Fe3Co4Sn2 (P-3m1) (on the lattice of Fe3Co4Ge2) was studied in r2SCAN, where its calculated E_gap equals 0.00 eV.
Within HSE06, PdZrGe (Pnma) is found to have a calculated E_gap of 0.00 eV.
CrVNb₃N₅ (R3m) was studied in PBEsol+DMFT, where its calculated E_gap equals 0.00 eV.
Within PBEsol+DMFT, CuAuBr₆ (R3̄) is found to have a calculated E_gap of 0.66 eV.
Within r2SCAN, Al6AsP5 (Cm) (+1% uniaxial strain along [001]) is found to have a calculated E_gap of 1.83 eV.
Within MS-PBEl, Ag₂Se (Cmcm) is found to have a calculated E_gap of 0.58 eV. As measured, Ag2Se (P212121) has a band gap of 0.08 eV (293 K).
Within optB88-vdW, SnSi₅ (P2/c) is found to have a calculated E_gap of 0.46 eV.
Within B3LYP, LaTlSeTe (P-6m2) (on the lattice of YTlSeTe) is found to have a calculated E_gap of 2.27 eV.
Within r²SCANh, stannite SnCdCu₂S₄ (under uniaxial strain of -1% in the [100] direction) is found to have a calculated E_gap of 1.04 eV. When unstrained SnCdCu2S4 (tetragonal, I-42m) is measured, the band gap is 1.39 eV.
Within r2SCAN, Mn₆Si (R3̄m) (remark: doubtful) is found to have a calculated E_gap of 0.00 eV.
TiIn₂Cl₆ (P3̄m1) was studied in r2SCAN, where its calculated E_gap equals 1.41 eV.
Within r2SCAN, Pb₂SiO₄ (Pmc2₁) (cell parameters taken from Pb₂GeO₄) is found to have a calculated E_gap of 2.02 eV.
Within HSE06, cubic NiBaO₃ (cell parameters taken from SrNiO₃) is found to have a calculated E_gap of 0.00 eV.
Cs₄AsI (Imma) was studied in HSE06, where its calculated E_gap equals 0.26 eV.
Pt₄La₂Mg₃Ca (C222) was studied in LDA, where its calculated E_gap equals 0.00 eV.
Within LDA, NiCoAs (F4̄3m) is found to have a calculated E_gap of 0.00 eV.
ZnO (biaxially strained by +2.4% in the (101̄0) plane, cell otherwise fixed) was studied in HSE06, where its calculated E_gap equals 2.32 eV. Experimentally, unstrained ZnO (P63mc) has a band gap of 3.2 eV (bulk).
β-Ni₄Mo ((110) in-plane biaxial strain of -1%) was studied in LDA, where its calculated E_gap equals 0.00 eV. Experimentally, unstrained Ni4Mo (I4/m) has a band gap of 0 eV (metallic, no gap).
Within HSE06, ordered PuSe₀.₂₅S₀.₇₅ (Pm3̄m) is found to have a calculated E_gap of 0.00 eV.
TiWO₄ (I4₁md) ((001) in-plane biaxial strain of +2.4%) was studied in MVS, where its calculated E_gap equals 0.00 eV.
Within HSE06, V₂ZrTe₄ (Cm) is found to have a calculated E_gap of 0.17 eV.
Within HSEsol, La3LuBiSb3 (Amm2) is found to have a calculated E_gap of 0.00 eV.
Within LDA, Hf₂GaRbO₆ (P4/mmm) ((110) in-plane biaxial strain of +3%) is found to have a calculated E_gap of 1.31 eV.
Within PBEsol, Sn₃CuNd (I4mm) (remark: not the ground state) is found to have a calculated E_gap of 0.00 eV.